Q: What does PBEsol give for D022 tantalum trialuminide [I4/mmm]?
A: The DOS within ~0.2 eV of E_F is 0.157 states/eV per atom, the average Fermi velocity is 3.499 10⁵ m/s, the Hill shear modulus is 109.7 GPa, the Young's modulus (Voigt–Reuss–Hill average) is 260.5 GPa, the elastic stiffness constant C11 is 259.9 GPa and the elastic stiffness constant C12 is 102.6 GPa.

Task: estimate the PBEsol result for TiSiC2 [P3m1] ([0001] axis strained uniaxially by +1%).
Answer: lowest zone-center optical phonon frequency (negative if imaginary) 196.7 cm⁻¹, direction-averaged lattice contribution to the thermal conductivity at 300 K 88.37 W/(m K), κ_ph(300 K) perpendicular to the c axis 103.2 W/(m K), c-axis lattice thermal conductivity at 300 K 58.72 W/(m K) and direction-averaged lattice contribution to the thermal conductivity at 300 K with every element isotopically pure 94.87 W/(m K)

Q: What does PBE give for osmium(IV) oxide [P42/mnm] (at p = 10 GPa)?
A: The V/N is 10.5 Å3/atom.
In the lab, OsO2 (P42/mnm) at ambient pressure shows a volume of 10.75 Å³/atom (diffraction).

Task: estimate the SCAN result for YC6 [Pm-3m].
Answer: DOS within ~0.2 eV of E_F 0.290 states/eV per atom

Task: estimate the PBEsol result for Al2PSb [P3m1] (at 0.5 GPa).
Answer: lattice constant a 4.084 Å, unit-cell parameter c 6.757 Å, theoretical density 3.516 g/cm³, average distance from each atom to its closest neighbor 2.446 Å, smallest first-neighbour distance of aluminum 2.374 Å and d_max from Al to its first coordination shell 2.657 Å

Task: estimate the LAK result for TiVRu2 [Fm-3m].
Answer: mixing enthalpy with respect to Pm-3m VRu and Pm-3m TiRu 18.30 meV per atom

Task: estimate the PET-OMAD-S (machine-learned potential) result for disilicon dinitride oxide [Cmc21] (at p = 4 GPa).
Answer: Hill shear modulus 89.60 GPa, Young's modulus (Voigt–Reuss–Hill average) 218.1 GPa, polycrystalline Poisson's ratio ν (Hill average) 0.217, v_L (polycrystal) 9.292 km/s, transverse wave speed c_T in a polycrystalline solid 5.586 km/s and Debye temperature from elastic constants 812.9 K
Experimentally, Si2N2O (Cmc21) at ambient pressure has a shear modulus of 100 GPa (ceramic, extrapolated to zero porosity, MgO additive, ultrasonic phase comparison), a Young's modulus of 222 GPa (ceramic, hot pressed with 5 wt% MgO, 99% dense) and a Poisson's ratio of 0.2 (polycrystal, 100% dense, ultrasonic pulse-echo overlap and resonance).

Q: What does WC give for L12 YIn3 (-4.5% (001) biaxial strain, out-of-plane dimension fixed) (remark: doubtful)?
A: The average Fermi velocity is 6.697 10⁵ m/s.

Q: What does HSE06@PBE give for antifluorite Na2S [Fm-3m]?
A: The calculated E_g^dir is 3.496 eV.

Task: estimate the PBEsol result for rock-salt LaTe [Fm-3m] (remark: doubtful).
Answer: intrinsic resistivity at 300 K 24.1 μΩ·cm
In the lab, LaTe (Fm-3m) shows a resistivity of 50 μΩ cm (NaCl type).

Task: estimate the PBE result for ScInN2 [P4/mmm] (shear strain of +3.6% between the [001] and [110] directions).
Answer: calculated E_g^dir 0.632 eV

Q: What does PET-OMat-S (machine-learned potential) give for PtCuAl [P3m1]?
A: The bulk modulus K is 144 GPa.

Q: What does PBE+D3(BJ) give for GaAlSb2 [P-4m2]?
A: The V/N is 29.2 Å3/atom.

Task: estimate the PBEsol result for Ta2Mo3 [R-3m].
Answer: DOS within ~0.2 eV of E_F 0.481 states/eV per atom, Hill shear modulus 104.2 GPa, Young's modulus (Voigt–Reuss–Hill average) 274.9 GPa, elastic stiffness constant C11 390.7 GPa, elastic stiffness constant C12 177.0 GPa and elastic stiffness constant C13 198.9 GPa

Q: What does PBE give for NiAs-type IrSn [P63/mmc] (+1.6% biaxial strain in the (0001) plane)?
A: The calculated bandgap is 0.00 eV.

Q: What does Stillinger-Weber (force field) give for zinc-blende ZnS [F-43m] (+1.6% biaxial strain parallel to (001))?
A: The V/N is 20.0 Å3/atom.
In experiments on unstrained ZnS (F-43m), the volume is 19.09 Å³/atom (diffraction).

Q: What does WC give for BaIr2P2 [I4/mmm]?
A: The DOS within ~0.2 eV of E_F is 0.517 states/eV per atom.

Task: estimate the PBEsol result for vacancy-ordered double perovskite Cs2PbCl6 [Fm-3m].
Answer: V/N 31.4 Å3/atom
Experiment gives it a volume of 31.39 Å³/atom (diffraction).

Task: estimate the PBEsol result for breithauptite (NiSb) [P63/mmc] (at 10 GPa).
Answer: c-axis resistivity–mean free path product 10.33 10⁻¹⁶ Ω m²

Q: What does PBEsol give for B32 lithium aluminide (-2% biaxial strain parallel to (001))?
A: The ρ_ph(300 K) in the ab plane is 32.02 μΩ·cm, the phonon-induced electrical resistivity in the c direction at 300 K is 27.74 μΩ·cm, the electron-phonon coupling constant λ is 0.272 and the average distance an electron travels between collisions at 300 K is 12.49 nm.
When unstrained LiAl (Fd-3m) is measured, the resistivity is 27 μΩ cm (295 K).

Task: estimate the PET-OMat-S (machine-learned potential) result for Cs2SnBr4Cl2 [I4/mmm].
Answer: formation energy per atom -1.51 eV per atom

Q: What does LDA give for LiAg2Al [Fm-3m]?
A: The DOS within ~0.2 eV of E_F is 0.262 states/eV per atom and the average Fermi velocity is 12.28 10⁵ m/s.

Task: estimate the SevenNet-0 (machine-learned potential) result for HfVB2 [P4/mmm].
Answer: elastic stiffness constant C44 51.00 GPa, polycrystalline Poisson's ratio ν (Hill average) 0.299, v_L (polycrystal) 6.290 km/s, transverse wave speed c_T in a polycrystalline solid 3.367 km/s and Debye temperature from elastic constants 485.1 K

Q: What does PBEsol give for TiAg2Al [P4mm]?
A: The V/N is 16.1 Å3/atom.